Measurements on GaAs0.2Sb0.8 (alloy, F-43m) find a band gap of 0.68 eV (polycrystal, 300 K, optical).
Q: What does evGW0@r2SCAN give for ordered GaAs0.2Sb0.8 [I-4, No. 82]?
A: The calculated band gap E_g is 1.02 eV.

Q: What does PBEsol give for BaLa4Y4 [I4/mmm, No. 139] (constrained to the BaEu4Y4 lattice)?
A: The calculated band gap E_g is 0.00 eV.

Q: What does r2SCAN0 give for Bi2O2Se [I4/mmm] (+1.5% uniaxial strain along [100])?
A: The calculated band gap E_g is 1.91 eV.

Task: estimate the HSE06 result for MgSi2O5 [Cmcm].
Answer: calculated band gap E_g 6.29 eV

In the lab, unstrained NiMoO4 (monoclinic alpha-NiMoO4, C2/m) shows a band gap of 2.35 eV (powder, UV-Vis absorption).
Q: What does B3PW91 give for alpha-nickel molybdate [C2/m, No. 12] (biaxial ε_∥ = +0.8%, (100) plane)?
A: The calculated band gap E_g is 4.28 eV.

Q: What does r2SCAN give for Ge3Lu [Cmcm, No. 63] (constrained to the TiGe3 lattice)?
A: The calculated band gap E_g is 0.00 eV.

Q: What does HSE06 give for MoO6Sr3 [C2/m, No. 12] (under uniaxial strain of -1.5% in the [010] direction)?
A: The calculated band gap E_g is 3.66 eV.

Q: What does LDA give for IrPd7 [Fm-3m]?
A: The calculated band gap E_g is 0.00 eV.

Q: What does SCAN0 give for Cd3SSe3Zn [P3m1, No. 156]?
A: The calculated band gap E_g is 2.49 eV.

Q: What does rev-vdW-DF2 give for niobium pentafluoride [P4/n, No. 85]?
A: The calculated band gap E_g is 4.87 eV.

Q: What does HSEsol give for Bi2CsHg4Li [P3m1, No. 156]?
A: The calculated band gap E_g is 0.00 eV.

Q: What does HSE06 give for ordered Sn0.375Ge0.625Se [P1, No. 1] (remark: doubtful: the k-points may have missed a band edge, or a crossing of bands)?
A: The calculated band gap E_g is 1.29 eV.